Computed values

SevenNet-l3i5 (machine-learned potential) gives GeSi9 (I-4m2, No. 119) (+1.6% uniaxial strain along [100]) a volume of 20.9 Å³ per atom.
SevenNet-0+D3(BJ) (machine-learned potential) gives SrSc2ZrO6 (P4/mmm) a volume of 12.7 Å³ per atom.
MACE-MPA-0 (machine-learned potential) gives NbOTe (Cmmm, No. 65) a volume of 18.9 Å³ per atom.
As measured, Si (Fd-3m) has a volume of 20.02 Å³/atom (diffraction). DFT-PBEsol gives lonsdaleite elemental silicon a volume of 20.1 Å³ per atom.
rigid-ion Morse (force field) gives ZrGe2SiO8 (C2, No. 5) (+3% biaxial strain in the (001) plane) a volume of 20.9 Å³ per atom.
PET-OMat-S (machine-learned potential) gives TaNbRu2 (P4/mmm, No. 123) (+1.6% biaxial strain in the (001) plane) a volume of 16.4 Å³ per atom.
MACE-MPA-0 (machine-learned potential) gives Zn3SeTe2 (P3m1, No. 156) a volume of 27.8 Å³ per atom.
SevenNet-l3i5 (machine-learned potential) gives CoPt2Ni3Si6 (P4mm, No. 99) a volume of 12.5 Å³ per atom.
MACE-MPA-0 (machine-learned potential) predicts that Y2GeSiO7 (Cm, No. 8) (-1% biaxial strain in the (001) plane) has a volume of 13.9 Å³ per atom.
In the lab, BPO4 (I-4) shows a volume of 10.38 Å³/atom (diffraction). DFT (r2SCAN) gives cristobalite-like boron orthophosphate a volume of 10.5 Å³ per atom.
EAM (force field) gives FePtPdNi (Pmm2) (+3.6% biaxial strain in the (001) plane) a volume of 13.1 Å³ per atom.
MACE-MPA-0 (machine-learned potential) gives Ba3LaBi2 (Immm, No. 71) a volume of 42.5 Å³ per atom.
DFT-PBE gives Cs2Au2Zr2PN3 (Fmm2, No. 42) a volume of 27.8 Å³ per atom.
As measured, unstrained Ti2N (I41/amd) has a volume of 12.58 Å³/atom (diffraction). GFN1-xTB (tight binding) gives delta′-Ti2N (I41/amd) (-1% biaxial strain in the (100) plane) a volume of 12.2 Å³ per atom.
DFT (LDA) predicts that InH2F (P4/mmm, No. 123) (-1.5% uniaxial strain along [001]) has a volume of 14.8 Å³ per atom.
PET-MAD-S 1.6 (machine-learned potential) predicts that Cu6GaAlF12 (R-3m, No. 166) has a volume of 13.7 Å³ per atom.
Experiment gives ZnAl2O4 (Fd-3m) a volume of 9.44 Å³/atom (diffraction). DFT-PBEsol predicts that zinc aluminate spinel has a volume of 9.5 Å³ per atom.
DFT (r2SCAN) gives AlSc4InN6 (C2/m) a volume of 11.2 Å³ per atom.
In the lab, Pt (Fm-3m) shows a volume of 15.08 Å³/atom (diffraction). DFT (LDA) gives hcp Pt (P63/mmc) a volume of 14.8 Å³ per atom.
MACE-MPA-0 (machine-learned potential) gives Hf3SnO8 (P4/mmm, No. 123) a volume of 11.0 Å³ per atom.
Measurements on unstrained ZnSiO3 (C2/c) find a volume of 11.05 Å³/atom (diffraction). rigid-ion Morse (force field) gives ZnSiO3 (Cm) (-2% biaxial strain in the (001) plane) a volume of 9.7 Å³ per atom.
DFT-PBE gives PtPdSi (F-43m) a volume of 15.7 Å³ per atom.
PET-MAD-S 1.6+D3(BJ) (machine-learned potential) gives K2TaNbS6 (Fm-3m) a volume of 22.6 Å³ per atom.
PBE+U predicts that Gd3RuIr (P63/m, No. 176) has a volume of 24.6 Å³ per atom.